DFT results

SrMn2BiO6 (space group I4mm, No. 107) | HSE06 hybrid DFT | maximum site-projected spin moment 3.479 Bohr magnetons
vanadium oxymonochloride (VOCl) (space group Pmmn, No. 59), (001) in-plane biaxial strain of -2.4% | LAK | maximum site-projected spin moment 1.860 Bohr magnetons; vs expt.: unstrained VOCl (Pmmn): ordered moment 1.3 μB (for V, 2 K, neutron powder diffraction)